Formula; Symmetry; Case; Theory; Remark; Calculated band gap E_g [eV]; expt.
FeNiSi2; P21; (100) surface, 13.4 Å film; PBEsol; doubtful; 0.0; -
Ga2BSbP2; P1; -; HSEsol; -; 0.9; -
Co2C (dicobalt carbide); Pnnm; (0 0 1) slab, slab thickness = 5.7 Å; PBE; -; 0.0; -
Hg3Zn2SeTe4; R3m; (11-20) surface, 8.8 Å film; PBEsol; -; 1.0; -
Sb2Te3 (antimony telluride); R-3m; -; rSCAN; -; 0.0; band gap 0.3 eV (rhombohedral)
CuAu-ordered In0.5Ga0.5Sb; P-4m2; -; PBE0; -; 0.0; In0.5Ga0.5Sb (alloy, F-43m): band gap 0.34 eV
(1 0 0)-oriented LiBiSeTe surface; Pmn21; slab thickness = 8.9 Å; HSE06@PBE; -; 1.0; -
(0 1 0)-oriented MnFeCo2 surface; Immm; slab thickness = 8.1 Å; PBE; -; 0.0; -
Gd2O3 (gadolinium oxide); -; film with its surfaces parallel to the (0001) planes, film thickness ~12 Å; r2SCAN+D3(BJ)-ATM; -; 4.2; -
ordered Ga0.5Al0.5Sb0.5P0.5; P3m1; -; LAK; -; 0.0; -
ordered W0.5Mo0.5S2; Pmmn; -; HSE06@PBE; -; 1.3; W0.5Mo0.5S2 (alloy, P63/mmc): band gap 1.4 eV (photoluminescence at ambient conditions)
TaNbP2; Imm2; (100) surface, 9.9 Å film; PBE; -; 0.0; -
B2SbAs; R3m; -; PBEsol+D3; -; 0.7; -
In4TeSeS2; Pm; -; r2SCAN+D3(BJ); -; 0.9; -
YTaC2; R-3m; (11-20) surface, 9.7 Å film; RPBE; -; 0.0; -
α-lanthanum sulfide; -; -; HSE06@PBE; -; 1.7; La2S3 (phase not stated): band gap 2.7 eV